First-principles data

At the LDA level, an IrRh2CoAl4(11-20) slab in R-3m (t_film = 10.4 Å) (remark: doubtful: it includes the strain energy of another functional's geometry) shows a surface energy of 2.43 J/m2.
According to HISS, a (100) film of Ba2MgF6 (about 8 Å thick (on the ordered crystal's own axes), with Cl for the outermost F) has a theoretical band gap of 7.00 eV.
At the r2SCAN+rVV10 level, the Hf_Ti defect in TiClI2 in Ama2 (1 out of 8) (remark: doubtful: the cells may differ in a second way, such as a distortion that only some of them made, so their differences needn't come from the stated change) shows a density of states within about 0.4 eV of the Fermi level of 0.414 states/eV per atom, a spin polarisation near the Fermi level of 60.46 % and a largest spin moment on one atom of 1.013 μB.
At the PBEsol+D3(BJ) level, a Cs3Cl2Br(10-10) slab in P-3m1 (t_film = 8.6 Å) shows an ionization potential of 5.11 eV.
According to BEEF-vdW, the (11-20) surface of PtAgCu2 in R-3m (5.4 Å film) has a work function of 4.78 eV.
According to HISS+SOC, a BaMgS2(100) slab in Pnma (t_film = 10.7 Å) has an ionization potential of 6.09 eV.
According to r2SCAN+rVV10, the Br_Cl defect in ordered Ba2AsCl0.5I0.5 in P2/m (1 out of 4) has a substitution energy of 0.16 eV.
According to r2SCAN, a CaTiIr2Ge(100) slab in I-4m2 (t_film = 4.0 Å) has a work function of 3.47 eV.
At the HSE06 level, the neutral V_S defect (site 3 of 3) in K2Sn2S5 in C2/c (supercell size: 36 atoms) shows a mean outward shift of the defect site's first shell of neighbours of 0.078 Å and a largest shift of a host atom of 0.665 Å.
At the HSE06 level, the neutral V_Ca defect in ordered Ba1.5Ca0.5Mg in P4/mmm (supercell size: 24 atoms) shows a density of states within about 0.4 eV of the Fermi level of 0.966 states/eV per atom.
According to DD-RSH-CAM, 3R-gallium monoselenide has a theoretical widest gap near the Fermi level of 2.110 eV and a theoretical gap between filled and empty levels of 2.110 eV. Measurements on it find a band gap of 2.1 eV (Photoluminescence).
According to HSE06, Si substituting for Ga in Sr3Ir4Ga4 in I-42m (1 in 12) has a substitution energy of -0.71 eV.